the TiN(001)–Zr-ended CaZrO3(010) (orthorhombic perovskite structure) interface was studied in r2SCAN+rVV10 with HSE06 band edges, where its n-SBH equals 1.40 eV. Within r2SCAN+rVV10 with HSE06 band edges, a trigonal CaCd2P2(10-11)/orthorhombic La3TaO7(110) stack is found to have a valence-band offset (CaCd2P2 minus La3TaO7) of 2.30 eV and a conduction-band offset (CaCd2P2 minus La3TaO7) of -1.01 eV. Within r2SCAN+rVV10 with HSE06 band edges, a monoclinic Ta2O5(110)/orthorhombic PtO2(100) stack is found to have a valence-band offset (Ta2O5 minus PtO2) of -0.272 eV and a conduction-band offset (Ta2O5 minus PtO2) of 2.30 eV. cubic BAs(110) with a hexagonal Mg(0001) overlayer was studied in r2SCAN+rVV10 with HSE06 band edges (remark: this method failed a lab check: a barrier's change between two metals on one substrate), where its n-SBH equals 1.27 eV and its p-SBH equals 0.487 eV. Bi in the Cu matrix was studied in DFT-r2SCAN, where its dγ_SF/dc equals -8.45 mJ/m² per at.%, its pure-metal stacking-fault energy equals 51.1 mJ/m² and its volume change per dissolved impurity atom equals 16.3 Å^3. the AlAsP (P fraction 0.625)/InGaAs (In fraction 0.0625) interface grown on GaAs(001) was studied in HSE06+SOC, where its conduction-band offset (In0.0625Ga0.9375As minus AlAs0.375P0.625) equals 0.0955 eV, its valence-band offset (AlAs0.375P0.625 minus In0.0625Ga0.9375As) equals -0.799 eV, its calculated band gap E_g of AlAs0.375P0.625 equals 1.90 eV and its calculated band gap E_g of In0.0625Ga0.9375As equals 1.19 eV. Within evGW0, SbSiTe3 (R-3) is found to have a calculated bandgap energy of 1.27 eV. In experiments on it, the band gap is 0.6 eV (powder, optical absorption edge). Within r2SCAN+rVV10 with HSE06 band edges, P21/c Ca3WO6(010) on Ia-3 Gd2O3(110) (remark: 4f levels left out) is found to have a valence-band offset (Ca3WO6 minus Gd2O3) of -0.465 eV and a conduction-band offset (Ca3WO6 minus Gd2O3) of -1.24 eV. Within r2SCAN+rVV10 with HSE06 band edges, cubic La2O3(110) with a tetragonal WB(001) overlayer (remark: this method failed a lab check: a barrier's change between two metals on one substrate) is found to have an n-SBH of 1.85 eV and a p-SBH of 3.06 eV. Within a dielectric-dependent hybrid+SOC, the SrHfO3/La0.5Y0.5Sc0.25In0.75O3 interface grown on SrHfO3(001) is found to have a valence-band offset (SrHfO3 minus La0.5Y0.5Sc0.25In0.75O3) of -0.594 eV, a calculated band gap E_g of SrHfO3 of 6.44 eV and a calculated band gap E_g of La0.5Y0.5Sc0.25In0.75O3 of 5.34 eV. Within r2SCAN+rVV10, rhombohedral GeSb2Te4(0001) with a monoclinic As2S3(010) overlayer is found to have an interface separation energy of 0.277 J m⁻², a d_min (film–substrate) of 3.40 Å and an interfacial dipole of 0.129 eV. Within r2SCAN+rVV10 with HSE06 band edges, a rhombohedral InF3(10-14)/rhombohedral Al2O3(11-23) stack is found to have a valence-band offset (InF3 minus Al2O3) of -3.27 eV and a conduction-band offset (InF3 minus Al2O3) of -5.03 eV.